Computed values

Calculations on the (110) surface of HfVAu4 (P4/mmm) (7.4 Å film) with hybrid DFT (HSE06) yield a computed band gap of 0.00 eV. Calculations on CrMgRbF6 (P312) with DFT (r2SCAN) yield a computed band gap of 3.67 eV. Calculations on a magnesium sesquicarbide(001) slab (Pnnm) (5.6 Å slab) with hybrid DFT (HSE06) yield a computed band gap of 1.43 eV. Calculations on the (100) surface of Zn5SSe2Te2 (I-4m2) (4.1 Å film) with hybrid DFT (HSE06) yield a computed band gap of 2.67 eV. Calculations on a NaClF2(10-10) slab (R-3m) (8.6 Å slab) with hybrid DFT (HSE06) yield a computed band gap of 3.65 eV. Calculations on an Au6Pd2Cr(010) slab (C2/m) (7.9 Å slab) with hybrid DFT (HSE06) (remark: not the ground state) yield a computed band gap of 0.00 eV. With HISS, we obtain for a GaIr2Ti8(001) slab (C2/m) (11.9 Å slab) a computed band gap of 0.00 eV. With hybrid DFT (HSE06), we obtain for Mg4Ra4SbP3H4 (P3m1) a computed band gap of 2.44 eV. Calculations on an AlAuNiZr(10-10) slab (P-3m1) (3.7 Å slab) with PBEsol+DMFT yield a computed band gap of 0.00 eV. Calculations on the (110) surface of Y4Au3Zn (P4/mmm) (10.1 Å film) with hybrid DFT (HSE06) yield a computed band gap of 0.00 eV. With hybrid DFT (HSE06), we obtain for the (010) surface of Sr3Mg2Al4 (C2/m) (9.6 Å film) a computed band gap of 0.00 eV. Calculations on an In2SrP2(11-20) slab (R-3m) (4.1 Å slab) with HSEsol yield a computed band gap of 1.65 eV. With hybrid DFT (HSE06), we obtain for Zr3Ti3CoS2 (P-62m) a computed band gap of 0.00 eV. Calculations on the (001) surface of YIrGa (Pnma) (3.8 Å film) with hybrid DFT (HSE06) yield a computed band gap of 0.00 eV. Calculations on an Al5Ta4(110) slab (I4/mmm) (12.5 Å slab) with hybrid DFT (HSE06) yield a computed band gap of 0.00 eV. With DFT (r2SCAN), we obtain for the (11-20) surface of Nb2GaC MAX phase (P63/mmc) (7.8 Å film) a computed band gap of 0.00 eV. With hybrid DFT (HSE06), we obtain for MgAgInTe3 (P1) a computed band gap of 1.22 eV. Calculations on PbSrBa2O5 (P-42m) with MS1 yield a computed band gap of 0.83 eV. With DFT-LDA, we obtain for a zinc orthostannate(110) slab (Cmmm) (14.4 Å slab) a computed band gap of 1.19 eV. Calculations on Al2Ga3N2P3 (Cm) with DFT (PBEsol) yield a computed band gap of 0.00 eV. With hybrid DFT (HSE06), we obtain for tetragonal lanthanum niobate a computed band gap of 5.88 eV. In experiments on LaNbO4 (C2/c), the optical gap is 4.35 eV (from a fit that allows for excitons, at an unstated temperature, by diffuse reflectance, on a powder). Calculations on Y2SSe2 (Immm) with DFT-LDA yield a computed band gap of 0.88 eV. With r2SCAN+SOC, we obtain for a HfScN2(11-20) slab (R-3m) (6.3 Å slab) a computed band gap of 0.00 eV. Calculations on a 2D sheet of TiZrHf3Se10 (Cm) (number of layers: 2) with HSE06+D3 yield a computed band gap of 0.89 eV. Calculations on TlRb2Br3 (Immm) with hybrid DFT (HSE06) yield a computed band gap of 4.63 eV. Calculations on a (100)-oriented film of TaHfSi (film thickness ~11 Å, plane indexed on the ordered lattice, Nb replacing the outermost Ta atoms) with hybrid DFT (HSE06) yield a computed band gap of 0.00 eV. Calculations on Hg4Cd3ZnTe8 (Cm) with hybrid DFT (HSE06) yield a computed band gap of 0.67 eV. Calculations on a CrTaB4(11-20) slab (P6/mmm) (4.6 Å slab) with hybrid DFT (HSE06) yield a computed band gap of 0.00 eV. Calculations on YS2 (C2/m) with hybrid DFT (HSE06) yield a computed band gap of 2.87 eV. With SCAN+rVV10, we obtain for Nb6Si3S3TeSe2 (P31m) a computed band gap of 0.00 eV. With hybrid DFT (HSE06), we obtain for a TaTi3(100) slab (Imm2) (7.0 Å slab) a computed band gap of 0.00 eV. Experimentally, bulk TaTi3 (phase not stated) has a band gap of 0 eV (a metal, no gap). Calculations on the (11-20) surface of PdNiF6 (R-3) (9.8 Å film) with hybrid DFT (HSE06) yield a computed band gap of 2.85 eV.